Computed values

* rhombohedral elemental antimony, under uniaxial strain of +1.5% in the [0001] direction: PET-OMat-S (machine-learned potential) (remark: without LO-TO splitting) highest phonon wavenumber at q = 0 (without LO–TO splitting) 150 cm-1; vs expt.: Sb (R-3m): highest zone-centre phonon 150 cm⁻¹ (at room temperature, by Raman spectroscopy, on crystalline antimony of 99.999% purity)